Experimentally, Cs2TeBr6 (Fm-3m) has an optical gap of 2.2 eV (optical). At the G0W0@HSE06 level, vacancy-ordered double perovskite Cs2TeBr6 (Fm-3m) (on the r2SCAN+rVV10 structure) shows a computed Eg of 3.51 eV.
When Bi12TiO20 (I23) is measured, the band gap is 3.1 eV (sillenite, single crystal). At the r2SCAN+rVV10 level, Bi12TiO20 (I23) shows a computed Eg of 2.75 eV.
At the B3LYP level, diaspore (AlO(OH)) (Pnma) shows a computed Eg of 7.74 eV.
According to LC-ωPBE, YAH (YAlO3) (on the r2SCAN structure) has a computed Eg of 10.81 eV.
Experiment gives Ru2TiSi (Fm-3m) a band gap of 0.24 eV (polycrystal). According to r2SCANh, Ru2TiSi (Fm-3m) has a computed Eg of 0.64 eV.
As measured, Cr3Si (Pm-3n) has a band gap of 0 eV (A15, metallic, no gap). At the r2SCAN0 level, A15 Cr3Si shows a computed Eg of 0.00 eV.
According to LDA, EuZn2P2 (P-3m1) has a computed Eg of 0.00 eV.
At the HSE06 level, NaBa2Cu3S5 (C2/m) (on the r2SCAN structure) shows a computed Eg of 1.58 eV.
Measurements on Sn3N4 (Fd-3m) find a band gap of 1.6 eV (powder, soft X-ray absorption and emission spectroscopy). According to B3LYP, spinel Sn3N4 (Fd-3m) (on the r2SCAN structure) has a computed Eg of 1.93 eV.
When CuBr (F-43m) is measured, the band gap is 2.91 eV (γ, 298 K, direct). At the B3LYP level, gamma-CuBr (on the r2SCAN structure) shows a computed Eg of 2.47 eV.
As measured, Bi2ZnB2O7 (phase not stated) has a band gap of 3.03 eV. At the G0W0@r2SCAN, plus r2SCAN's shift by spin-orbit coupling level, Bi2ZnB2O7 (Pba2) (on the r2SCAN structure) shows a computed Eg of 4.06 eV.
As measured, BaV2O5(SeO3) (Pnma) has a band gap of 2.13 eV (powder, UV-vis diffuse reflectance). According to HSE06 with spin-orbit coupling, BaV2O5(SeO3) (Pnma) (on the r2SCAN structure) has a computed Eg of 3.25 eV.